Calculated properties

## orthorhombic RbNa2AuO2 (Pnnm)
optB88-vdW results
calculated lowest direct band-gap energy E_dir: 2.171 eV

## N (P42/mnm)
B1WC results
calculated lowest direct band-gap energy E_dir: 9.050 eV
experimental value: N2 (Pa-3): optical gap = 8.5 eV (film, 6 K, VUV absorption)